## SnHfO4 (space group R-3m)
TPSS results
calculated minimum direct band gap: 3.010 eV

## NbTaK2O6 (space group P4/mmm), +4.5% shear, axes [110] and [001]
HSE06@PBE results
calculated minimum direct band gap: 3.832 eV

## AuBr, sheet, uniaxial strain εyy = +6%, y in-plane and ⊥ shortest lattice vector
HSEsol results
calculated minimum direct band gap: 3.047 eV

## Ga3In4P6As (space group Cm)
r2SCAN+D3(BJ) results
calculated minimum direct band gap: 1.206 eV

## AlGaAs2 (space group Cm)
HSE06@PBE results
calculated minimum direct band gap: 1.887 eV

## WMoSe4 (space group Pmmn), +1% uniaxial strain along [010], other dimensions held
PBE+D3(BJ) results
calculated minimum direct band gap: 1.082 eV
experiment: unstrained WMoSe4 (alloy, P63/mmc): smallest direct gap 1.56 eV (optical absorption at room temperature)

## Zn2SSe (space group R3m)
HSE06@PBE results
calculated minimum direct band gap: 2.517 eV

## GaIn3Se4 (space group P3m1), +1% biaxial strain parallel to (0001)
DFT-LDA results
remark: doubtful: the gap is so narrow that the bands may be crossed or inverted
calculated minimum direct band gap: 0.052 eV

## Sb2S3 (space group C2/m)
HSE06 hybrid DFT results
calculated minimum direct band gap: 1.591 eV
experiment: Sb2S3 (Pnma): smallest direct gap 1.72 eV (single crystal, direct, optical absorption)

## Ti2CaPbO6 (space group P4/mmm), at 1.5 gigapascals
HSEsol results
calculated minimum direct band gap: 3.419 eV

## TiHfO4 (space group I-4m2), +1% uniaxial strain parallel to [001]
GW (G0W0@PBE) results
calculated minimum direct band gap: 4.305 eV

## TiScRbO4 (space group I4mm)
HSE06 hybrid DFT results
calculated minimum direct band gap: 3.866 eV